| Crystal | Symmetry | System | Functional | Remark | Result | expt. |
|---|---|---|---|---|---|---|
| ordered InAl0.5Ga0.5O3 | R3 | - | DFT (PBE) | - | volume 11.1 Å³ per atom | - |
| TiSn4S10 | - | Cl_S (site 1 of 5) in a sheet, with 5% chlorine | DFT (PBEsol) | doubtful | net spin moment of the cell 0.333 μB; largest spin moment on one atom 0.093 μB | - |
| anatase TiO2 | I41/amd | (100) surface, 7.6 Å film | optB88-vdW | - | surface energy 0.81 J/m² | TiO2 (anatase, I41/amd): mean surface energy = 0.7 J/m² |
| Sb2SeTe2(010) surface | C2/m | 6.3 Å thick layer | DFT (PBEsol) | - | electron affinity 4.32 eV | - |
| ordered Sn0.25Ge0.75O2 | C2/m | - | DFT (PBEsol) | doubtful | static dielectric constant 14.5 | - |
| Ba2PCl | R-3m | (11-20) surface, 4.6 Å film | HSE06@PBE | - | electron affinity 1.52 eV | - |
| B31 nickel monosilicide(100) surface | - | 7.6 Å thick layer | DFT (PBEsol) | - | mean distance to the nearest neighbour 2.260 Å; distance between the film's outermost nuclei 6.613 Å; shortest distance between two atoms 2.226 Å | - |
| Sn2TiGeSe8 | P-4 | In_Sn, substitution level 1/4 | DFT-LDA | doubtful: the moment doesn't fit the electron count, so bands are partly filled on this k-mesh | net spin moment of the cell 0.739 μB; largest spin moment on one atom 0.046 μB | - |
| GaAl5N6 | Cm | C_N (site 6 of 6), with 8.33% carbon | DFT (PBE) | - | lattice constant a 16.47 Å; lattice constant b 3.155 Å; lattice constant c 5.065 Å; mean distance from the doped site to its 4 nearest neighbours 1.969 Å; change in volume per atom 1.380 % | - |
| Al3PAs2 | Cc | neutral V_P, 36-atom host supercell | DFT (PBEsol) | - | mean outward shift of the defect site's first shell of neighbours -0.239 Å; largest shift of a host atom 0.391 Å | - |
| In4Ga2As3Sb3 | C2 | - | WC | doubtful: it includes the strain energy of another functional's geometry | formation energy -0.14 eV per atom | - |
| Ti2NbVO8 | C222 | - | r2SCAN+rVV10 | doubtful: it includes the strain energy of another functional's geometry | energy of mixing from TiVO4 and TiNbO4 in the P21 structure -54.87 meV/atom | - |
| LiC | Immm | under -1.5% of biaxial strain in the (100) plane | revPBE | - | calculated widest gap near the Fermi level 3.381 eV; calculated gap between filled and empty levels 3.381 eV | - |
| Sn4Ge2Se3Te3 | Pm | Sb_Ge (next to 1 Se and 5 Te), substitution level 1/4 | DFT (PBEsol) | - | lattice constant a 7.324 Å; lattice constant b 4.234 Å; lattice constant c 10.66 Å; mean distance from the doped site to its 6 nearest neighbours 3.037 Å; change in volume per atom 1.495 % | - |
| CaN2 | I4/mmm | Sr substituting for Ca, 1 in 8 | DFT (PBE) | doubtful: it includes the strain energy of another functional's geometry | substitution energy 0.22 eV | - |
| VB2 (vanadium diboride) | - | (11-20)-oriented film, film thickness ~8 Å | DFT (PBE) | - | density of states within about 0.2 eV of the Fermi level 0.357 states/eV per atom | - |
| InAl2P3 | - | (010)-oriented film, roughly 12 Å in thickness, a {110} face of the cubic parent, outermost phosphorus substituted with nitrogen | DFT (PBE) | - | electron affinity 4.27 eV | - |
| ZrReSi | P31m | Hf_Zr, substitution level 1/9 | r2SCAN meta-GGA | - | lattice constant a 6.971 Å; lattice constant c 3.415 Å; mean distance from the doped site to its 11 nearest neighbours 2.862 Å; change in volume per atom -0.251 % | - |
| SrSbBr(100) surface | Fdd2 | 3.7 Å thick layer | DFT (PBE) | doubtful: the cells may differ in a second way, such as a distortion that only some of them made, so their differences needn't come from the stated change | electron affinity 2.97 eV | - |
| CrVP2(010) surface | Imm2 | 6.3 Å thick layer | WC | doubtful | density of states within about 0.2 eV of the Fermi level 0.952 states/eV per atom | - |
| MgIn2Se4 (magnesium indium selenide) | R-3m | ultrathin sheet, number of layers: 2 | PBE+D3(BJ) | - | ionization potential 5.30 eV | - |
| anti-NiAs-type niobium nitride(10-10) surface | - | 5.1 Å thick layer | CHGNet 0.3.0 (machine-learned potential) | - | surface energy 0.80 J/m² | - |
| CdNiO2 | - | ultrathin sheet | DFT (PBE) | - | lattice constant a 2.978 Å; mean distance to the nearest neighbour 2.106 Å; height between the outermost atoms 0.000 Å; mean distance from Ni to its 4 nearest neighbours 2.106 Å; mean distance from Cd to its 4 nearest neighbours 2.106 Å | - |
| Bi5SbSe4Te5 | P3m1 | - | PBE+D3(BJ) | - | formation energy -0.28 eV per atom | - |
| CaMgTe2 | P3m1 | - | DFT (PBEsol) | - | bulk modulus 30 GPa | - |
| HfSSe | P3m1 | ultrathin sheet, layer number N = 1 | PET-OMat-S+D3(BJ) (machine-learned potential) | - | formation energy -1.42 eV per atom | - |
| Cu2NCl(100) surface | C2 | 7.1 Å thick layer | DFT (PBEsol) | - | work function 5.47 eV | - |
| NbO | Pm-3m | (110) surface, 10.9 Å film | DFT (PBE) | - | work function 3.21 eV | - |
| Na6PbO5(100) surface | I4mm | 11.7 Å thick layer | HSE06 hybrid DFT | - | calculated band gap 0.83 eV | - |
| HfZr2N3 | P-3m1 | - | PET-OMAD-S (machine-learned potential) | without LO-TO splitting | highest zone-center phonon frequency 551 cm⁻¹ | - |
| 4H-gallium selenide | - | ultrathin sheet, layer number N = 1 | PBE+D3 | - | ionization potential 5.81 eV | GaSe (P-6m2): ionisation energy = 5.4 eV (ultraviolet photoemission in ultrahigh vacuum) |
| wurtzite GaAs | P63mc | (10-10) surface, 3.5 Å film | HSE06@PBE | - | calculated band gap 2.42 eV | bulk GaAs (zincblende, F-43m): band gap = 1.42 eV (300 K, spectroscopic ellipsometry) |